First-principles data

compound, symmetry, case, method, remark, result, measured
InHg2Y2, "P4/mbm, tetragonal", -4.5% biaxial strain in the (100) plane, PET-MAD-S 1.6 (machine-learned potential), -, atomic volume 25.0 Å3/atom, -
Mo2W2S2Te5Se, "Cm, monoclinic", +3% biaxial strain in the (001) plane, rev-vdW-DF2, -, harmonic mean of the directional hole effective masses 1.320 mₑ; energy relative to the unstrained structure 21.04 meV per atom; average of the two in-plane principal stresses (tension taken as positive) 4.680 GPa, -
FeMnGe, "Pmmn, orthorhombic", +0.8% biaxial strain in the (001) plane, GGA-PBEsol, -, longest Fe–X distance (X = first-shell neighbor) 2.685 angstrom; perpendicular strain ε⊥ along the (001) normal -0.592 %, -
AlZr3C, "Pm-3m, cubic", -, PET-OMat-S (machine-learned potential), -, K0 132 GPa, -
TlPdSr, "P-62m, hexagonal", -, HSE, doubtful, DOS within ~0.2 eV of EF 0.349 states/eV per atom, -
Ti3WO8, "Immm, orthorhombic", "+2.4% biaxial strain in the (001) plane, other dimensions held", GGA-PBEsol, "doubtful: the average over energy may be far from the value at the Fermi level itself, and can even change the other way", DOS within ~0.4 eV of EF 0.576 states/eV per atom, -
Ga6In2N, Fm-3m, -, GGA-PBEsol, doubtful, DOS within ~0.2 eV of EF 0.361 states/eV per atom, -
4H-Ag, "P63/mmc, hexagonal", -, GGA-PBEsol, -, DOS within ~0.2 eV of EF 0.271 states/eV per atom; average vF 13.69 10⁵ m/s, -
Ir2Sc4Mg, "R-3m, rhombohedral", -, GGA-PBEsol, -, enthalpy of formation -0.62 eV per atom, -
Ti2Fe3Al, P4/mmm, +2% uniaxial strain along [001], rMS-RPBEl, -, "DOS within ~0.2 eV of EF 0.709 states/eV per atom; energy relative to the unstrained structure 4.014 meV per atom; σ (uniaxial, tension positive) 5.953 GPa", -
Cu4Ni3Co, "P4mm, tetragonal", -, GGA-PBEsol, -, DOS within ~0.2 eV of EF 0.889 states/eV per atom; spin polarisation near the Fermi level -61.04 %; largest local spin magnetic moment μ_spin 1.631 μ_B, -
ordered Cd0.6Zn0.4Se, "Imm2, orthorhombic", -, r2SCAN0, -, calculated E_gap 2.68 eV, "Cd0.6Zn0.4Se (alloy, hexagonal wurtzite, P63mc): band gap = 2.2 eV (film, 300 K, optical transmission)"
Li3AuCa, "I4mm, tetragonal", -, HSE12+SOC, -, DOS within ~0.2 eV of EF 0.372 states/eV per atom, -
Ba2NaO6Br, "Fm-3m, cubic", -, GGA-PBEsol, -, density 5.805 g/cm³; mean nearest-neighbor separation 2.068 angstrom; lattice parameter a 8.152 angstrom; Br-site bond length averaged over the 6 nearest neighbours 1.804 angstrom, -
W7Ta, "C2/m, monoclinic", -, HSE, -, DOS within ~0.2 eV of EF 0.272 states/eV per atom; energy per atom referenced to the Immm structure -0.19 meV per atom, -
NiNa2Mn2O6, R3, -, PET-OMat-S+D3(BJ) (machine-learned potential), -, lowest optical-branch frequency at the BZ center (negative for an imaginary mode) 125.0 cm⁻¹, -
BiSbS3, "C2/m, monoclinic", -, GW (G0W0@HSE06), -, calculated Eg (direct) 1.850 eV, -
IF5, "Cmc21, orthorhombic", -, r2SCAN+D3(BJ), doubtful, me* 1.31 mₑ, -
Ta2Mn2CSi2, "I4/mmm, tetragonal", -, PBEsol+SOC, -, calculated E_gap 0.00 eV, -
monoclinic TaLaO4, -, -, GGA-PBEsol, -, enthalpy of formation -3.34 eV per atom, -
Ba6Se4S, "C2/m, monoclinic", +2% biaxial strain in the (100) plane, vdW-DF3-opt1, -, atomic volume 38.4 Å3/atom, -
VWTa2S8, "P3m1, trigonal", -, r2SCAN+rVV10, -, largest local spin magnetic moment μ_spin 1.066 μ_B, -
Ga4CuRu3, "R-3m, rhombohedral", at 8 GPa, r²SCAN, -, atomic volume 12.9 Å3/atom, -
AgZnVO4, I-4, -, MS-B86bl, -, me* 1.43 mₑ, -
AuIn, Pnma, +2.4% uniaxial strain along [100], HSE, -, atomic volume 21.3 Å3/atom, -
ordered In0.4Al0.6P, "R3m, rhombohedral", -, r²SCAN, -, atomic volume 22.5 Å3/atom, -
Zr3Ir2Cu, Cmmm, -, GGA-PBEsol, -, atomic volume 17.2 Å3/atom, -
C11H12FIN4O3, "P1, triclinic", at 0.5 GPa, DFT-LDA, -, harmonic mean of the directional hole effective masses 2.208 mₑ, -
IrTiSi, "Pnma, orthorhombic", at 5 GPa, r²SCAN, -, longest Si–X distance (X = first-shell neighbor) 2.697 angstrom; relative volume change -2.105 %, -
HfTe2, "P63mc, hexagonal", -, r²SCAN, -, calculated E_gap 0.00 eV, -
Y2SbTe, "Imma, orthorhombic", -, r²SCAN, -, atomic volume 29.6 Å3/atom, -
PbGe2Cl6, "C2/m, monoclinic", -1% uniaxial strain along [100], r2SCAN+rVV10, -, longest Ge–X distance (X = first-shell neighbor) 2.371 angstrom, -